| Crystal | Space group | System | Functional | Calculated smallest direct gap [eV] | experiment |
|---|---|---|---|---|---|
| PtZnO2 | P4/nmm | sheet, 1 layer | DFT (LDA) | 1.218 | - |
| SiO2 | Pna21 | (010) surface, 10.6 Å film | hybrid DFT (HSE06) | 5.525 | bulk SiO2 (P42/mnm): optical gap 8.75 eV (single crystal, 290 K, optical absorption threshold) |
| (0001)-oriented layered hexagonal AlN surface | P63/mmc | 6.3 Å film | HSE06@PBE | 4.909 | AlN (F-43m): smallest direct gap 5.93 eV (film, spectroscopic ellipsometry) |
| (11-20)-oriented MgZrN2 surface | R-3m | 8.0 Å film | DFT-PBEsol | 0.764 | - |